Formula, Space group, Case, experiment, Method, Result
Cs2HgAsI6, No. 225, -, -, G0W0@r2SCAN, G0W0 band narrowing at the Fermi level (r2SCAN starting point) -10 %; width of the occupied bands in r²SCAN-based single-shot GW 6.01 eV; G0W0 quasiparticle weight at the Fermi level (r2SCAN starting point) 0.70
Sr3WO6, No. 14, -, -, r2SCANh, static dielectric constant 20.1
GaAl2P3(11-20) surface, No. 156, -, -, DFT (r2SCAN), ionization energy 5.83 eV
CuMnGaS3, No. 8, -, -, DFT (r2SCAN), bulk modulus B0 75 GPa
SrGa2O4, No. 14, "gap: HSE06, wavelength: 589, thickness: 500", -, "an independent-particle absorption spectrum (r2SCAN, shifted to HSE06's gap)", theoretical absorption onset relative to the band gap 0.03 eV; refractive index at 589 nm 1.76; optical anisotropy Δn (589 nm) 0.032
Ba3Al3N5(100) surface, No. 15, -, -, DFT (r2SCAN), ionization energy 1.91 eV
Na2Sn(BO3)2(0001) surface, No. 148, -, -, DFT (r2SCAN), ionization energy 4.48 eV
ZnCN2(101) surface, No. 131, -, -, DFT (r2SCAN), ionization energy 5.77 eV
LiAlSe2, Pna21, -, "band gap 3.6 eV (powder, optical band gap)", hybrid DFT (HSE06), theoretical energy band gap 4.18 eV
Na4Cu3FeO8, R-3m, element: Cu, -, r2SCAN+U, electric field gradient Vzz at the Cu site 0.87 10²¹ V/m²; EFG asymmetry parameter η at Cu 0.78; CQ(⁶³Cu) 4.64 MHz; zero-field ⁶³Cu NQR line frequency 2.54 MHz
MnP-type NiSi, Pnma, -, -, DFT (r2SCAN), "root mean square Fermi velocity 7.44 10⁵ m/s; ħω_p,a 5.71 eV; plasma frequency for light polarized along b 5.49 eV; c-axis plasma energy ħω_p 5.06 eV"
SrPrVO4, No. 107, -, -, hybrid DFT (HSE06), cell volume per atom 13.3 Å³/atom
Sc6FeSb2(10-10) surface, No. 189, -, -, DFT (r2SCAN), surface energy γ 1.06 J m-2
Sc2AlN, No. 15, -, -, DFT (r2SCAN), cell volume per atom 16.1 Å³/atom
Pd8Se, No. 139, -, -, r2SCAN+rVV10, bulk modulus B0 182 GPa
Mg2Cd2Te3Se, No. 5, -, -, r2SCAN+rVV10, "theoretical smallest direct band-gap energy Eg,dir 1.96 eV"